DFT results

## Co₂Cu₂InAl intermetallic in P6̄m2
PBE results
formation energy: 0.03 eV/atom

## Mg₂CdZnSe₄ (magnesium cadmium zinc selenide) in Pm
r²SCAN+D3(BJ) results
formation energy: -1.11 eV/atom

## YGa3N4 in P-6m2
MACE-MPA-0 (machine-learned potential) results
formation energy: -0.49 eV/atom

## AlTaO₄ (aluminum tantalum oxide) in P2/c
SevenNet-0 (machine-learned potential) results
formation energy: -2.95 eV/atom

## HfZrO4 in Pc
r2SCAN results
remark: doubtful: it includes the strain energy of another functional's geometry
formation energy: -3.84 eV/atom

## NaTaO₃ (sodium tantalum oxide) in R3c
LDA results
remark: doubtful
formation energy: -3.09 eV/atom
lab value: NaTaO3 (orthorhombic perovskite, Pnma): formation enthalpy -1378 kJ/mol, or -2.856 eV/atom (powder, 298 K, oxide melt solution calorimetry with thermochemical cycle)

## ErScC4 in Pmmm
PET-OMat-S (machine-learned potential) results
formation energy: 0.08 eV/atom

## CdSnO2 in P4/mmm
PBE results
formation energy: -0.91 eV/atom